DFT results

## ZnIn3PTe2Se2 in No. 1
LDA results
remark: doubtful: it includes the strain energy of another functional's geometry
heat of formation: -0.4 eV atom⁻¹

## Ca3SeTe2 in P-3m1
PBEsol+D3(BJ) results
remark: doubtful: it includes the strain energy of another functional's geometry
heat of formation: -1.8 eV atom⁻¹

## cuprostibite (Cu2Sb)
vdW-DF-cx results
remark: doubtful: it includes the strain energy of another functional's geometry
heat of formation: 0.1 eV atom⁻¹
experimental value: formation enthalpy -12 kJ/mol (thermochemical compilation)

## ordered InP0.25As0.5Sb0.25 in No. 111
PBEsol results
heat of formation: -0.1 eV atom⁻¹

## TaZr2TiN2 in Amm2
LAK results
remark: doubtful: it includes the strain energy of another functional's geometry
heat of formation: -1.2 eV atom⁻¹

## NbRh2 in No. 65
HSE06 results
heat of formation: -0.7 eV atom⁻¹

## VWP2 in No. 44
r²SCAN results
heat of formation: -0.7 eV atom⁻¹

## MgAg4Sn in No. 216
OFR2 results
heat of formation: 0.0 eV atom⁻¹

## ordered Al2Ge0.5Si0.5O5 in No. 38
r²SCAN results
heat of formation: -2.9 eV atom⁻¹

## Ti4AuInN2 in P-6m2
PET-OMat-S (machine-learned potential) results
heat of formation: -1.1 eV atom⁻¹

## Ru2RhCo in No. 10
r²SCAN results
heat of formation: 0.2 eV atom⁻¹

## HfScSi in No. 46
r²SCAN results
heat of formation: -0.6 eV atom⁻¹

## Al3PNSb in No. 156
PBEsol results
heat of formation: -0.3 eV atom⁻¹

## Mg2Sn3S3Se2 in No. 166
PET-MAD-S 1.6 (machine-learned potential) results
heat of formation: -0.8 eV atom⁻¹

## Co3Al2B2 in No. 65
PET-OMat-S (machine-learned potential) results
heat of formation: -0.4 eV atom⁻¹

## BaTe in P63/mmc
PBEsol results
heat of formation: -1.7 eV atom⁻¹
experimental value: BaTe (Fm-3m): formation enthalpy -269.6 kJ/mol

## CuGaC4P3N in No. 160
r²SCAN+D3(BJ)-ATM results
heat of formation: 0.9 eV atom⁻¹

## KPbIrH6 in No. 216
HSE06 results
heat of formation: -0.2 eV atom⁻¹

## Fe4Ag5 in No. 139
HSE06 results
remark: doubtful: it relaxed to a cell whose proportions differ from the given one's by over 8%
heat of formation: 0.2 eV atom⁻¹

## Mo2RhPt in No. 47
r²SCAN results
heat of formation: -0.3 eV atom⁻¹

## ordered Al0.25Ga0.75As0.5Sb0.5 in No. 5
PBEsol results
heat of formation: -0.2 eV atom⁻¹

## HfW2C2 in No. 71
PBEsol results
heat of formation: -0.3 eV atom⁻¹

## InGa3N4 in P-4m2
OFR2 results
heat of formation: -0.5 eV atom⁻¹

## MgAuZn in Imma
r²SCAN results
heat of formation: -0.4 eV atom⁻¹

## MgGeBi2 in No. 122
PET-OMat-S (machine-learned potential) results
heat of formation: 0.1 eV atom⁻¹

## AgCuHgSnS4 in No. 82
vdW-DF2 results
heat of formation: -0.3 eV atom⁻¹

## ZrAgInSn in No. 47
r²SCAN+SOC results
heat of formation: -0.3 eV atom⁻¹

## KGaTe2 in No. 140
PBEsol results
heat of formation: -0.7 eV atom⁻¹

## GaBAsSb in No. 24
HSE06 results
heat of formation: 0.0 eV atom⁻¹

## MgZrPbO5 in No. 2
PBEsol results
heat of formation: -2.3 eV atom⁻¹

## SrH4O2BrCl in No. 8
vdW-DF-C09 results
heat of formation: -1.7 eV atom⁻¹

## ordered Hf0.5Ti0.5SiO4 in No. 119
HSE06 results
heat of formation: -3.2 eV atom⁻¹